Computed values

When rhombohedral N12Zr11 (No. 166) is calculated with r²SCAN, the volume is 12.2 Å3/atom.

We ran r²SCAN on a (11-20) slab of hexagonal Cu4Se3 (No. 176) and found that its γ_surf is 0.32 J/m².

We ran r²SCAN on orthorhombic MgWO4·H2O (No. 62) and found that its volume is 11.8 Å3/atom.

When rhombohedral CdLa3P3Te (No. 160) is calculated with evGW0, the computed energy gap is 0.55 eV.

When tetragonal SbTa14W2 (No. 139) is calculated with r²SCAN+rVV10, the net spin moment is 0.00 μB/atom.

When orthorhombic Nb2O7Sn2 (No. 60) is calculated with HSE, the computed energy gap is 2.87 eV. Experiment gives Nb2O7Sn2 (pyrochlore, cubic, Fd-3m) a band gap of 2.22 eV (powder, UV-vis diffuse reflectance).

When Fe5AlB4 (Pmmm) (element: Al) is calculated with r²SCAN, the surface energy γ of the lowest-energy face in its most stable termination is 2.35 J/m², the electron work function for the energetically most favorable surface orientation and termination is 4.91 eV and the Al fraction of the lowest-energy surface in top view is 13 %.

We ran HSE on Ca2V2O7 (P41212) and found that its computed energy gap is 4.83 eV. Measurements on Ca2V2O7 (P-1) find a band gap of 2.67 eV (powder, UV-visible absorption edge).

We ran r²SCAN on rhombohedral C14Ge2Hf21Sb12Tl (No. 148) and found that its net spin moment is 0.00 μB/atom.

We ran DFT-LDA on a (321) slab of cubic Al3GeNi4 (No. 229) (no spin) and found that its γ_surf is 1.78 J/m².

When trigonal Ba9Sb2Te6 (No. 162) is calculated with r²SCAN+rVV10, the volumetric mass density is 4.72 g/cc, the energy relative to competing phases is 87 meV per atom and the cohesive energy of the solid is 4.20 eV/atom.

We ran r²SCAN+U on a neutral Ni vacancy in Ca9Ni8FeO18 (C2/m) (Ni-rich) and found that its energy of formation is 1.65 eV.